{"formula": "Ag2CuAl", "sg": "Cm", "case": "Cm order with 100% unlike pairs", "xc": "TPSS", "calculated Eg [eV]": 0.00}
{"formula": "SeBr", "sg": "Aea2", "case": "at 2 GPa", "lab value": "SeBr (Aea2) at ambient pressure: volume 31.48 Å³/atom (diffraction)", "xc": "rev-vdW-DF2", "volume [Å3/atom]": 25.5}
{"formula": "IrRhPd2", "sg": "C2/m", "case": "-2% uniaxial strain along [001]", "xc": "MACE-MPA-0 (machine-learned potential)", "volume [Å3/atom]": 14.6}
{"formula": "LaPd2Si2", "sg": "I4/mmm", "case": "+1.5% biaxial strain in the (001) plane, other dimensions held", "xc": "CHGNet 0.3.0 (machine-learned potential)", "ΔE vs. the undeformed cell [meV per atom]": 6.018, "average in-plane stress (σxx + σyy)/2 (tensile > 0) [GPa]": 3.622}
{"formula": "Ru₃TaTi₂", "sg": "Cmmm", "xc": "PET-OMAD-S (machine-learned potential)", "volume [Å3/atom]": 14.6}
{"formula": "TaAlO₄", "sg": "P4̄m2", "xc": "DFT (PBE)", "remark": "doubtful: it includes the strain energy of another functional's geometry", "E_f [eV per atom]": -2.65}
{"formula": "BiSb3SeTe5", "sg": "Cm", "xc": "DFT (LDA)", "remark": "doubtful: it includes the strain energy of another functional's geometry", "E_f [eV per atom]": -0.12}
{"formula": "TiSi₃O₈", "sg": "I4̄2d", "case": "I212121 order", "xc": "RPBE", "remark": "doubtful: it includes the strain energy of another functional's geometry", "energy relative to the ordered P4̄m2 structure [meV per atom]": -13.92}
{"formula": "Al₂GaSb₃", "sg": "Cc", "xc": "DFT (PBEsol)", "energy relative to the ordered Cm structure [meV per atom]": 0.095}
{"formula": "Al₂GaN₃", "sg": "Cm", "case": "Cm order with 39% unlike pairs", "lab value": "Al2GaN3 (alloy, P63mc): band gap 4.87 eV (film, optical transmittance and reflectance)", "xc": "PBEsol+D3", "calculated Eg [eV]": 3.33}
{"formula": "tetragonal RuSrO₃", "sg": "I4/mcm", "case": "-2.4% biaxial strain in the (001) plane, other dimensions held", "lab value": "unstrained RuSrO3 (perovskite): saturation moment per atom 0.32 μB (approximate, ground state)", "xc": "DFT (PBE)", "magnetic moment per atom [μ_B/atom]": 0.35}
{"formula": "YKS₂", "sg": "R3̄m", "case": "+3% biaxial strain in the (0001) plane", "xc": "DFT (r2SCAN)", "ΔE vs. the undeformed cell [meV per atom]": 15.05, "average in-plane stress (σxx + σyy)/2 (tensile > 0) [GPa]": 2.995}
{"formula": "Mo2Al2Cu", "sg": "I4mm", "xc": "SevenNet-0 (machine-learned potential)", "remark": "doubtful: it relaxed to a cell whose proportions differ from the given one's by over 8%", "volume [Å3/atom]": 14.8}
{"formula": "4H-SiC", "sg": "P6₃mc", "case": "-2% uniaxial strain along [11-20]", "xc": "MACE-MPA-0 (machine-learned potential)", "lowest ω_opt(Γ) (< 0 if imaginary) [cm^-1]": 183.3}
{"formula": "Nb₂Ta₂AsP₃", "sg": "C2", "case": "+2% uniaxial strain along [100]", "xc": "DFT (r2SCAN)", "ΔE vs. the undeformed cell [meV per atom]": 7.263, "uniaxial stress (tension positive) [GPa]": 7.169}
{"formula": "delta-HfN", "lab value": "C44 150 GPa (295 K, neutron scattering), Poisson's ratio 0.28 (sound velocity), Debye temperature 421 K (B1, calorimetric, computed per mole of metal atoms, not per mole of all atoms, low-temperature specific heat)", "xc": "DFT (PBEsol)", "C44 [GPa]": 122.7, "isotropic Poisson ratio (VRH)": 0.259, "polycrystalline longitudinal elastic wave velocity vl [km s⁻¹]": 6.062, "transverse elastic wave velocity in the polycrystal [km s⁻¹]": 3.458, "Debye temperature derived from elastic moduli [K]": 509.7}
{"formula": "Ti3Se5Te", "sg": "P3m1", "xc": "DFT (LDA)", "remark": "doubtful: it includes the strain energy of another functional's geometry", "E_f [eV per atom]": -1.11}
{"formula": "ZrHf₃O₈", "sg": "P4̄m2", "xc": "SevenNet-l3i5 (machine-learned potential)", "volume [Å3/atom]": 11.4}
{"formula": "AlGa₄InP₆", "sg": "Cm", "case": "+0.5% biaxial strain in the (100) plane", "xc": "PET-OMAD-S (machine-learned potential)", "volume [Å3/atom]": 21.1}
{"formula": "AlGa3B4N4As4", "sg": "P-6m2", "xc": "PET-OMAD-S+D3(BJ) (machine-learned potential)", "volume [Å3/atom]": 15.0}
{"formula": "Ni₄CoSi₁₀", "sg": "I4/mmm", "xc": "SevenNet-l3i5 (machine-learned potential)", "K0 [GPa]": 161}
{"formula": "ReSTe", "sg": "P3m1", "xc": "DFT (LDA)", "average DOS within approximately ±0.4 eV of the Fermi level [states/eV per atom]": 0.707}
{"formula": "GaInO₃", "sg": "R3c", "lab value": "GaInO3 (P63/mmc): volume 11.42 Å³/atom (diffraction)", "xc": "PET-OMAD-S (machine-learned potential)", "volume [Å3/atom]": 11.1}
{"formula": "MgH₄ZnO₄", "sg": "P2/m", "xc": "PBE+D3(BJ)", "K0 [GPa]": 59}
{"formula": "In2AsSb", "sg": "P4mm", "case": "started as Pmm2", "xc": "PBEsol+D3(BJ)", "remark": "doubtful", "average DOS within approximately ±0.4 eV of the Fermi level [states/eV per atom]": 0.368}
{"formula": "TlFeF4", "sg": "C2/c", "xc": "PBE+U", "lattice parameter a [Å]": 13.72, "b [Å]": 5.347, "lattice constant c [Å]": 5.573, "conventional unit-cell parameter β [deg]": 108.1}
{"formula": "Pd₂CoTi₃Ge₃", "sg": "Amm2", "case": "+1% uniaxial strain along [100]", "xc": "DFT (PBE)", "volume [Å3/atom]": 15.2}
{"formula": "Cr₃Hf₂CN₄", "sg": "R3̄m", "xc": "DFT (r2SCAN)", "average DOS within approximately ±0.2 eV of the Fermi level [states/eV per atom]": 0.187, "degree of spin polarisation around EF [%]": 12.80, "largest on-site spin moment [Bohr magnetons]": 2.888}
{"formula": "NbZrO₄", "sg": "P2₁", "xc": "SevenNet-0 (machine-learned potential)", "lowest ω_opt(Γ) (< 0 if imaginary) [cm^-1]": 93.88}
{"formula": "AgKO", "sg": "F4̄3m", "xc": "DFT (PBE)", "lowest ω_opt(Γ) (< 0 if imaginary) [cm^-1]": 64.41}
{"formula": "cubic spinel Ge₃N₄", "xc": "PBE+D3(BJ)", "ΔE relative to I4̄3d [meV per atom]": -20.61}
{"formula": "S", "sg": "P3121", "xc": "CHGNet 0.3.0+D3(BJ) (machine-learned potential)", "lowest ω_opt(Γ) (< 0 if imaginary) [cm^-1]": -31.94}